TiCoNiAl in P4mm
functional: DFT-PBEsol
magnetic moment per atom: 0.00 μ_B/atom

Fe2Co2Au3 in I4mm, in the unit cell of Fe2Co2Ni3
functional: DFT-PBE
magnetic moment per atom: 1.07 μ_B/atom

Cs2Ni6O7 in Pnnm
functional: DFT (r2SCAN)
magnetic moment per atom: 0.00 μ_B/atom

BVGe2 in R3m
functional: DFT-PBEsol
remark: not the ground state
magnetic moment per atom: 0.79 μ_B/atom

MoVTe4 in P-6m2
functional: DFT-PBEsol
magnetic moment per atom: 0.14 μ_B/atom

gamma′-Fe3PdN, (001) plane strained biaxially by +2.4%
functional: BLYP
magnetic moment per atom: 1.70 μ_B/atom

Mn2PtPd in Pmmm
functional: DFT-PBEsol
remark: not the ground state
magnetic moment per atom: 2.22 μ_B/atom

Na3Ni2F7 in I4/mmm
functional: PBE+U
magnetic moment per atom: 0.00 μ_B/atom

D03-ordered Fe3Al, under 12 GPa pressure
functional: LAK
magnetic moment per atom: 1.78 μ_B/atom
observed: Fe3Al (Fm-3m) at ambient pressure: saturation moment per atom 1.3 μB

VTiGe2 in Pmmn, in the unit cell of HfTiGe2
functional: DFT-PBE
magnetic moment per atom: 0.13 μ_B/atom

Mn2IrCoGe2 in P-6m2
functional: DFT-PBE
magnetic moment per atom: 0.98 μ_B/atom

TiPt in Pm-3m, in the unit cell of HfPt
functional: DFT-PBE
magnetic moment per atom: 0.00 μ_B/atom

CrFePtPd in Pmm2
functional: vdW-DF-cx
magnetic moment per atom: 0.00 μ_B/atom

MoRu2Co in P4/mmm, in the unit cell of NbRu2Co
functional: DFT-PBE
magnetic moment per atom: 0.00 μ_B/atom

Co in Fm-3m
functional: DFT-PBEsol
magnetic moment per atom: 1.64 μ_B/atom
observed: net moment 1.75 μB/atom (extrapolated to 0 K, by extrapolation from cubic alloys)

MnCoNi6 in P4/mmm, (001) plane strained biaxially by +0.8%
functional: DFT-PBEsol
magnetic moment per atom: 1.14 μ_B/atom

RuCo3Si4 in R3, sheared by +5.4% between the [1-100] and [0001] axes
functional: DFT-PBE
magnetic moment per atom: 0.10 μ_B/atom

Ge2VBiS5 in P3m1, under 1.5 GPa pressure
functional: HSEsol
magnetic moment per atom: 0.22 μ_B/atom

Cr3Te4 in C2/m, (010) plane strained biaxially by -3%
functional: DFT-PBE
magnetic moment per atom: 1.42 μ_B/atom
observed: unstrained Cr3Te4 (monoclinic, C2/m): saturation moment per atom 0.986 μB

4H-Ba0.5Sr0.5MnO3, (0001) plane strained biaxially by +2%
functional: DFT-PBEsol
remark: not the ground state
magnetic moment per atom: 0.60 μ_B/atom

HfVO4 in Cmmm, +1.6% uniaxial strain along [100], other dimensions held
functional: DFT-PBEsol
magnetic moment per atom: 0.17 μ_B/atom

Sr3Mn2O8 in R-3m, in the unit cell of Ba3Mn2O8
functional: DFT-PBEsol
magnetic moment per atom: 0.31 μ_B/atom

CrFeAs2 in P-3m1, (0001) plane strained biaxially by +1%
functional: DFT-PBE
magnetic moment per atom: 0.62 μ_B/atom

V2Ag9Al3 in P-3m1
functional: DFT-PBE
magnetic moment per atom: 0.47 μ_B/atom